First-principles data

compound	space group	system	experimental value	functional	remark	result
Ti2OSSe	#187	neutral sulfur vacancy (6-fold site), supercell size: 30 atoms	-	rev-vdW-DF2	-	mean outward shift of the defect site's first shell of neighbours 0.053 Å; largest shift of a host atom 0.091 Å
SnGeSi	#8	(010) face, slab thickness 8.4 Å, H-passivated	-	HSE06	-	theoretical band gap 1.77 eV
NiPtSi2	#31	-	-	PW91	doubtful: it includes the strain energy of another functional's geometry	formation energy -0.55 eV/atom
Pt6Si3Ge	C2/m	-	-	r2SCAN	-	theoretical band gap 0.00 eV
In4PAs2Sb	#25	neutral indium vacancy (next to 2 As and 2 P), supercell size: 32 atoms	-	PBE	-	mean outward shift of the defect site's first shell of neighbours -0.228 Å; largest shift of a host atom 0.304 Å
Al2Ag2Se3S	#5	-	-	LDA	-	mean electron effective mass 0.15 m_e
GaInSb2	#8	-	-	PBEsol	-	volume 31.6 Å³/atom
AlInN2	#156	(11-20) face, 6.7 Å thick layer	-	LDA	-	electron affinity 4.48 eV
InS	-	sheet	-	LDA	-	electron affinity 3.89 eV
zirconium trichloride	#193	tin dopant on a zirconium site, 1 in every 6 substituted	-	r²SCAN+D3(BJ)	doubtful: the average over energy may be far from the value at the Fermi level itself, and can even change the other way	density of states within about 0.4 eV of the Fermi level 0.052 states/eV per atom
Al2CuMg	#63	(001) face, 14.2 Å thick layer	-	PBEsol	-	work function 4.29 eV
FeNiB	Fmmm	(110) surface, 5.3 Å film	-	LDA	doubtful: it includes the strain energy of another functional's geometry	surface energy 3.01 J/m2
RbGaF4	I-4m2	(100) surface, 11.1 Å film	-	LDA	-	electron affinity 3.86 eV
Al4NbTi	#38	(010) face, 7.8 Å thick layer	-	PBE	-	mean distance to the nearest neighbour 2.723 Å; distance between the film's outermost nuclei 6.109 Å; shortest distance between two atoms 2.653 Å
SnSTe	#156	-	-	PBEsol+D3	-	density of states within about 0.2 eV of the Fermi level 0.318 states/eV per atom
titanium dioxide-B	-	(001) face, 12.7 Å thick layer	TiO2 (P42/mnm): ionisation energy = 7.57 eV (single crystal, (001) face, UPS work function plus XPS valence-band edge)	LDA	-	ionization energy 7.28 eV